When Al$_{2}$In$_{3}$AsSb$_{4}$ (R3m, No. 160) is calculated with r2SCAN, the frequency of the lowest Γ-point optical mode (negative values denote imaginary frequencies) is 28.88 cm^-1.

We ran rVV10 on Sc3VO4Br4 (Fmm2) and found that its frequency of the lowest Γ-point optical mode (negative values denote imaginary frequencies) is 50.91 cm^-1.

In experiments on unstrained SnZnCu2Se4 (I-4), the thermal conductivity is 3.2 W/(m K) and the thermal conductivity is 3.3 W/(m K) (300 K). When kesterite SnZnCu$_{2}$Se$_{4}$ (I-4, No. 82) (uniaxial strain ε = -2% along [001]) is calculated with r2SCAN, the frequency of the lowest Γ-point optical mode (negative values denote imaginary frequencies) is 59.65 cm^-1, the κ$_{l}$,avg (300 K) is 6.949 W m⁻¹ K⁻¹, the κ$_{lat}$ ⊥ c at 300 K is 6.889 W m⁻¹ K⁻¹, the lattice thermal conductivity parallel to c (300 K) is 7.067 W m⁻¹ K⁻¹ and the direction-averaged lattice contribution to the thermal conductivity at 300 K with every element isotopically pure is 7.019 W m⁻¹ K⁻¹.

We ran PET-OMat-S+D3(BJ) (machine-learned potential) on antimonselite (Sb$_{2}$Se$_{3}$) ((100) in-plane biaxial strain of -2%) and found that its frequency of the lowest Γ-point optical mode (negative values denote imaginary frequencies) is 21.17 cm^-1.

We ran PBEsol+U on cubic Cu$_{3}$N (biaxially strained by +2.25% in the (001) plane, cell otherwise fixed) and found that its frequency of the lowest Γ-point optical mode (negative values denote imaginary frequencies) is 91.28 cm^-1.

When MoPbF$_{6}$ (R-3, No. 148) is calculated with vdW-DF (remark: doubtful: it relaxed to a cell whose proportions differ from the given one's by over 8%), the frequency of the lowest Γ-point optical mode (negative values denote imaginary frequencies) is 71.39 cm^-1.

We ran HSEsol on Cu$_{2}$Ba (P6/mmm, No. 191) and found that its frequency of the lowest Γ-point optical mode (negative values denote imaginary frequencies) is 100.1 cm^-1.

When Bi$_{2}$LaO$_{4}$Br (P4/mmm, No. 123) (uniaxial strain ε = -1.6% along [100]) is calculated with PBEsol, the frequency of the lowest Γ-point optical mode (negative values denote imaginary frequencies) is 52.76 cm^-1, the average high-frequency dielectric constant is 6.186 and the static refractive index n(0) averaged over directions is 2.487.

When RuFe$_{5}$ (C2/m, No. 12) is calculated with PBEsol, the frequency of the lowest Γ-point optical mode (negative values denote imaginary frequencies) is 161.7 cm^-1.

We ran PBEsol on Mo$_{3}$TaHf$_{2}$ (P4mm, No. 99) and found that its frequency of the lowest Γ-point optical mode (negative values denote imaginary frequencies) is 45.54 cm^-1, its 300 K lattice-scattering resistivity in the basal plane is 16.99 micro-ohm cm, its c-axis resistivity due to electron-phonon scattering at 300 K is 48.98 micro-ohm cm, its λ is 0.698 and its electron mean free path at 300 K is 4.660 nm.

We ran r2SCAN on Zn$_{2}$SSe (P-4m2, No. 115) ((001) in-plane biaxial strain of +0.8%) and found that its frequency of the lowest Γ-point optical mode (negative values denote imaginary frequencies) is 65.00 cm^-1, its average high-frequency dielectric constant is 5.921, its static refractive index n(0) averaged over directions is 2.433 and its Δn (n$_{e}$ − n$_{o}$) is -0.019.

When AgBGeO4 (I-4) is calculated with r2SCAN, the frequency of the lowest Γ-point optical mode (negative values denote imaginary frequencies) is 99.61 cm^-1, the κ$_{l}$,avg (300 K) is 4.608 W m⁻¹ K⁻¹, the lattice thermal conductivity parallel to c (300 K) is 4.152 W m⁻¹ K⁻¹ and the direction-averaged lattice contribution to the thermal conductivity at 300 K with every element isotopically pure is 4.644 W m⁻¹ K⁻¹.

When Cu$_{4}$MgP$_{2}$ (P4$_{2}$/mnm, No. 136) ((001) in-plane biaxial strain of -0.8%) is calculated with SevenNet-0 (machine-learned potential), the frequency of the lowest Γ-point optical mode (negative values denote imaginary frequencies) is 70.80 cm^-1.

We ran PET-OMat-S (machine-learned potential) on GaNi$_{2}$Pt (P4/mmm, No. 123) and found that its frequency of the lowest Γ-point optical mode (negative values denote imaginary frequencies) is 101.8 cm^-1.

When AlB3N4 (P-43m) (at 4 GPa) is calculated with PBEsol, the frequency of the lowest Γ-point optical mode (negative values denote imaginary frequencies) is 453.8 cm^-1, the κ$_{l}$,avg (300 K) is 153.5 W m⁻¹ K⁻¹ and the direction-averaged lattice contribution to the thermal conductivity at 300 K with every element isotopically pure is 162.1 W m⁻¹ K⁻¹.

We ran PET-OMat-S (machine-learned potential) on NaICl2 (R-3m) and found that its frequency of the lowest Γ-point optical mode (negative values denote imaginary frequencies) is -69.53 cm^-1.